Simulation summary

Ca3Fe2CuO6 (space group C2/m); r2SCAN; mean distance from Cu to its 4 nearest neighbours 1.995 Å; mean distance from Fe to its 4 nearest neighbours 1.914 Å
CsK<sub>2</sub>Rb<sub>2</sub>F<sub>5</sub> (cesium potassium rubidium fluoride) (space group C2/m); r2SCAN; static permittivity 6.7
SiO<sub>2</sub> (space group C222<sub>1</sub>), under uniaxial strain of +3% in the [001] direction; r2SCAN+D3(BJ); calculated band gap 6.30 eV; vs experimental value: unstrained SiO2 (phase not stated): band gap = 8.8 eV (approximate value)
Na<sub>2</sub>LaScSeS<sub>3</sub> (space group Pm); MACE-MPA-0 (machine-learned potential); volume 24.1 Å³/atom
MgGeN2 (space group Cm); SevenNet-l3i5+D3(BJ) (machine-learned potential); shear modulus (Hill average) 76.66 GPa; Young's modulus (Hill average) 196.9 GPa; Poisson's ratio (Hill average) 0.284; longitudinal speed of sound in a polycrystal 7.621 km/s; transverse speed of sound in a polycrystal 4.183 km/s; elastic Debye temperature 609.1 K
Cu2CaGeS2Te2 (space group Fmm2); r2SCAN; density 4.788 g/cm³; mean distance to the nearest neighbour 2.409 Å; lattice constant a 8.254 Å; lattice constant b 8.946 Å; lattice constant c 10.51 Å; mean distance from the Ca site to its 4 nearest neighbours 2.945 Å
Li<sub>3</sub>PSe<sub>4</sub> (space group I-42m); LDA; volume 21.4 Å³/atom
intermetallic BaMn<sub>2</sub>Bi<sub>2</sub> (space group I4/mmm), at 2 gigapascals; PBEsol; lowest optical phonon at the zone centre (negative if imaginary) 46.11 cm⁻¹
intermetallic YAl<sub>2</sub>Ga<sub>2</sub> (space group I4/mmm); PBEsol; density of states within about 0.2 eV of the Fermi level 0.558 states/eV per atom; Drude plasma energy (mean over directions) 5.860 eV; Drude plasma energy (in the basal plane) 6.293 eV; Drude plasma energy (along c) 4.880 eV; resistivity times mean free path, ρλ (mean over directions) 10.54 10⁻¹⁶ Ω m²; resistivity times mean free path, ρλ (in the basal plane) 9.805 10⁻¹⁶ Ω m²
Ba<sub>2</sub>H<sub>3</sub>Br (space group P-3m1); r2SCAN; lattice constant a 4.457 Å; lattice constant c 7.623 Å; density 4.528 g/cm³; mean distance to the nearest neighbour 2.777 Å; vs experimental value: a = 4.449 Å (single crystal, single-crystal X-ray diffraction)
InAl<sub>3</sub>N<sub>3</sub>P (space group Pm); PBEsol; bulk modulus 141 GPa
SrAuIn2Ge (space group I4mm); rVV10; volume 26.3 Å³/atom
AuAlSe<sub>2</sub> (gold aluminum selenide) (space group R-3m); PBEsol; mean electron mass 0.15 m_e
Lu<sub>2</sub>B<sub>2</sub>O<sub>4</sub>SeS (space group Cm); PBEsol; bulk modulus 61 GPa
LiRh<sub>2</sub>Si (lithium rhodium silicide) (space group Fm-3m); PBEsol+DMFT; largest lasting moment of a d shell in the paramagnet 0.016 μB; largest instantaneous moment of a d shell 1.130 μB; mass enhancement of the quasiparticles 1.087
intermetallic NbAl (space group Cm); PBEsol; phonon-limited resistivity at 300 K 114.9 μΩ cm
TaTiVN3 (space group P-6); PBEsol; volume 10.2 Å³/atom
tetragonal perovskite KNbO<sub>3</sub>, +2% [001] uniaxial strain, lateral dimensions fixed; DD-r2SCANH; calculated smallest direct gap 4.540 eV
Ga3Al2As5 (space group R3m); r2SCAN; lowest optical phonon at the zone centre (negative if imaginary) 46.49 cm⁻¹; mean lattice thermal conductivity at 300 K 35.92 W/(m K); lattice thermal conductivity across the c axis at 300 K 40.77 W/(m K); mean lattice thermal conductivity at 300 K with a single isotope of each element 36.55 W/(m K)
CsNaSn<sub>2</sub>Cl<sub>6</sub> (cesium sodium tin chloride) (space group R3); SG4 (remark: doubtful); mean electronic relative permittivity 3.317; long-wavelength refractive index (mean over directions) 1.821; birefringence (extraordinary less ordinary index) -0.023
ferruccite (NaBF<sub>4</sub>), at 4.5 gigapascals; r2SCAN; calculated smallest direct gap 9.979 eV
FeCr<sub>2</sub>SnO<sub>6</sub> (iron chromium tin oxide) (space group R3); HSE06; calculated band gap 0.00 eV
Na2PbHgCl6 (space group R3), -1.5% uniaxial strain along [1-100]; PBEsol; static permittivity 12.4
Ge2BiGaTe5 (space group Cm); vdW-DF2 (remark: doubtful); mean electron mass 0.56 m_e